Computed values

Calculations on VMg3O6 (space group No. 148) with r2SCAN yield a net spin moment of 0.10 μB per atom.

Calculations on InPd4Si (space group No. 62) with r2SCAN yield a B0 of 149 GPa.

Calculations on Sr2BaO3 (space group No. 70) with r2SCAN yield an atomic volume of 18.5 Å³/atom.

With a learned potential, at 300 K with vibrations, on a structure that the potential relaxed and DFT didn't, we obtain for AlScMgO4 (space group No. 10) a V(300 K) from an ML potential including phonons of 10.75 Å³/atom.

With r2SCAN, we obtain for TiVGaC (space group P-3m1) a shear modulus G of 129 GPa and a Young's modulus of elasticity of 308.5 GPa.

Calculations on Al2Zn3S6 (space group No. 146) with HSE06 yield a ΔHf of -1.07 eV/atom.

With r²SCAN+rVV10, we obtain for La2PbTe (space group P4/mmm) a shear modulus G of 28 GPa and a Young's modulus of elasticity of 71 GPa.

Calculations on ReLaBa2O6 (space group No. 225) with r2SCAN (remark: the magnetic order is undecided) yield a net spin moment of 0.20 μB per atom.

With r2SCAN, we obtain for NaSr2AlP3 (space group C2/m) a net spin moment of 0.00 μB per atom.

With r2SCAN, we obtain for Ca2BaBr6 (space group No. 162) a density of 3.48 g/cc, a signed distance to the hull of all other phases (positive above) of 24 meV per atom and an E_coh of 3.94 eV/atom.

With r²SCAN+rVV10, we obtain for paratellurite (TeO2) a density of 6.06 g/cc, a signed distance to the hull of all other phases (positive above) of -64 meV per atom and an E_coh of 3.85 eV/atom. In the lab, it shows a density of 5.9 g/cm³ (paratellurite, single crystal, 293 K) and a cohesive energy of 3.57 eV per atom (heats of formation).

With r2SCAN, we obtain for cubic SrSi2 a density of 3.41 g/cc, a signed distance to the hull of all other phases (positive above) of -31 meV per atom, an E_coh of 4.13 eV/atom and a D(EF) of 0.11 per eV per atom. As measured, SrSi2 (P4332) has a density of 3.35 g/cm³ (cubic).

Calculations on perovskite CrTlO3 with r2SCAN yield an atomic volume of 11.1 Å³/atom.

With HSE06, we obtain for ZnSe2 (space group No. 113) a computed min. direct gap of 2.49 eV and a computed band-gap energy (incl. SOC) of 2.02 eV.

With r²SCAN+U, we obtain for Mn3P2O8 (space group No. 14) (remark: the magnetic order is undecided) a net spin moment of 0.38 μB per atom.

With r2SCAN, we obtain for ordered HgGeAs0.5P1.5 (space group No. 5) a B0 of 71 GPa.

With r²SCAN+U, we obtain for V2FeAg2RbO8 (space group No. 147) a largest local moment of 4.03 Bohr magnetons, a magnetization of 0.00 T and a magnetic energy difference ΔE = E_other − EFM (lowest-energy other order) of -1 meV per magnetic atom. Experiment gives it an ordered moment of 3.3 μB (for Fe, 1.5 K, neutron powder diffraction).

With r2SCAN, we obtain for Ti3ON (131) (space group No. 12) a work function φ of 2.93 eV.

With the RPA on formation and cohesion (on r²SCAN's orbitals), we obtain for MgCaS2 (space group No. 166) an E_coh (RPA) of 4.17 eV/atom and a formation energy in the random phase approximation of -2.07 eV/atom.

With r2SCAN, we obtain for Cu2MgGeTe4 (space group I-42m) a ΔHf of -0.34 eV/atom.

With r2SCAN, we obtain for ordered MgTe0.2Se0.8 (space group No. 71) a density of 4.33 g/cc, a signed distance to the hull of all other phases (positive above) of 47 meV per atom and an E_coh of 3.44 eV/atom.

Calculations on TiZrSi2 (space group No. 31) (double counting: fixed, bands: pbesol, kelvin: 600) with PBEsol+DMFT at 600 K with a fixed double counting, paramagnetic yield a DMFT spectral gap in the paramagnetic state of 0.0 eV, an effective mass enhancement from dynamical mean-field theory of 1.09, a coefficient of the T-linear electronic heat capacity per formula unit in DMFT of 2.9 mJ/(mol K²), a maximum persistent local magnetic moment along one axis in the paramagnetic state (DMFT) of 0.05 Bohr magnetons and a largest instantaneous local magnetic moment along one axis from DMFT of 1.64 Bohr magnetons.

With r²SCAN+U, we obtain for Pb3Fe2F12 (space group P-1) a B0 of 41 GPa.

With HSE06, we obtain for InTeS (space group No. 14) a bulk modulus calculated with the HSE06 hybrid functional of 32 GPa, a shear modulus (HSE06) of 16 GPa and a HSE06 Young's modulus of 41 GPa.

Calculations on HgLi3N (space group No. 221) with r2SCAN yield a B0 of 48 GPa.

Calculations on alpha-Si3N4 (11-20) with r2SCAN (remark: may be polar) yield a surface energy σ of 2.71 J/m2. Experiment gives Si3N4 (phase not stated) a mean surface energy of 1.8 J/m² (clean powder).

With r2SCAN, we obtain for AlCr3B4 (space group No. 47) a ΔHf of -0.38 eV/atom.

With r²SCAN+rVV10, we obtain for Cu3BaS3 (space group No. 62) a density of 5.13 g/cc, a signed distance to the hull of all other phases (positive above) of 52 meV per atom, an E_coh of 4.27 eV/atom and a D(EF) of 0.51 per eV per atom.

Calculations on Pt2Ba5O9 (space group No. 150) with HSE06 yield a HSE06 Young's modulus of 86 GPa, a shear modulus (HSE06) of 32 GPa and a bulk modulus (K) of 81.7 GPa.

With r2SCAN, we obtain for V3Ca5O12 (space group No. 62) (remark: not an altermagnet) a transport spin polarization for the optimal current direction of 0.00 %, a maximum altermagnetic splitting ΔE_max of 0.00 eV and a mean altermagnetic band splitting of 0.000 eV.

With r2SCAN, we obtain for MnLiK2H6 (space group No. 225) a ΔHf of -0.24 eV/atom.

With r2SCAN, we obtain for Ti3NbIn2C2 (space group P3m1) an atomic volume of 15.2 Å³/atom.